Calculated properties

compound  space group  case  method  remark  result  measured
Rb2KCrF6  Fm-3m, No. 225  -  PBEsol  -  largest spin moment on one atom 2.791 μB  -
Pb2NiWO6  Fm-3m, No. 225  uniaxial strain ∥ [001]: +2%, transverse dimensions constant  r²SCAN  -  largest spin moment on one atom 1.705 μB; energy relative to the unstrained cell 3.168 meV/atom; uniaxial stress, positive in tension 4.308 GPa  -
alpha-MnTe  P63/mmc, No. 194  biaxial ε∥ = -1%, (0001) plane  HSE06  -  largest spin moment on one atom 4.388 μB  unstrained MnTe (NiAs type, P63/mmc): ordered moment 5 μB (for Mn)
MnCl3  R3, No. 146  -  r²SCAN+rVV10  -  largest spin moment on one atom 4.345 μB  -
BiMn2SbO6  R3, No. 146  -  PBEsol  -  largest spin moment on one atom 3.665 μB  -
gaspéite (NiCO3)  -  biaxial ε∥ = +0.5%, (0001) plane  r²SCAN  -  largest spin moment on one atom 1.684 μB; energy relative to the unstrained cell 0.379 meV/atom; mean in-plane stress, positive in tension 1.656 GPa  NiCO3 (R-3c): ordered moment 1.9 μB (for Ni, at 4.5 K, by neutron diffraction, on a powder)
PbCd2V2O8  R-3m  -  PBE+U  -  largest spin moment on one atom 0.000 μB  -
cubic perovskite RbFeF3  -  -  SCAN  not the ground state  largest spin moment on one atom 3.658 μB  ordered moment 4.3 μB (perovskite, for Fe, neutron diffraction)
MnNiCl4  Cmmm, No. 65  -  PBE  -  largest spin moment on one atom 4.182 μB  -
MnI2O6  P21, No. 4  -  PBE+U  -  largest spin moment on one atom 4.610 μB  ordered moment 4.47 μB (for Mn, 1.6 K, neutron powder diffraction)
Lu3Ni7B2  P63/mmc, No. 194  -  PBE  -  largest spin moment on one atom 0.000 μB  -
GdGa3B3  R3m, No. 160  -  PW91  -  largest spin moment on one atom 7.331 μB  -
Li2MnV3O10  Pm, No. 6  -  PBE+U  -  largest spin moment on one atom 2.980 μB  -
VSnS4  P3m1  -2.25% biaxial strain in the (0001) plane, other dimensions held  r²SCAN  -  largest spin moment on one atom 1.247 μB  -
CaLa2FeO6  R-3, No. 148  -  PBE+U  -  largest spin moment on one atom 3.730 μB  -
LaAlMnO5  P31, No. 144  -  PBE+U  -  largest spin moment on one atom 3.030 μB  -